GGA-PBE run on Mg2Cd6S3Se5 (space group Cm), +2% biaxial strain in the (001) plane finished: computed E_gap = 0.8 eV
r2SCAN meta-GGA run on ilmenite-type manganese metagermanate, under an applied pressure of 5 GPa finished: computed E_gap = 2.1 eV
DFT-LDA run on HfSnSi2O8 (space group I-4m2) finished: computed E_gap = 2.6 eV
PBE+U run on Zn2SSe (space group P3m1), (0001) in-plane biaxial strain of +1%, no out-of-plane cell relaxation finished: computed E_gap = 1.7 eV
r2SCAN meta-GGA run on CrNbS4 (space group P-6m2), under an applied pressure of 6 GPa (remark: doubtful) finished: computed E_gap = 0.0 eV
PBE+D3(BJ) run on ZrSnS3Se (space group P3m1) finished: computed E_gap = 0.4 eV
TPSS run on YAl3O6 (space group R3), uniaxial [0001] strain of -3.6% finished: computed E_gap = 5.0 eV
GGA-PBE run on Mg3ZnS4 (space group Pm-3m), under an applied pressure of 6 GPa finished: computed E_gap = 0.2 eV
r2SCAN+rVV10 run on MnP-type nickel monosilicide (space group Pnma) finished: computed E_gap = 0.0 eV; vs experiment: band gap = 0 eV (a metal, no gap)
GLLB-SC run on Zn2Sn2P3As (space group C2), (010) in-plane biaxial strain of +2%, no out-of-plane cell relaxation finished: computed E_gap = 1.0 eV
DFT-LDA run on TiSiO4 (titanium orthosilicate) (space group Cmmm), (001) in-plane biaxial strain of +1%, no out-of-plane cell relaxation finished: computed E_gap = 1.0 eV
HSE06 hybrid DFT run on Y2HfSiO7 (space group Cm) finished: computed E_gap = 6.4 eV